Simulation summary

Formula  Space group  Case  observed  Method  E_vac − E_VBM [eV]
wurtzite ZnO(10-10) slab  -  slab thickness = 8.5 Å  ionisation energy 7.82 eV ((10-10) face)  LDA  6.24
alpha-LiAlO2  R-3m  (11-20) surface, 5.6 Å film  -  PBE0@PBE  7.62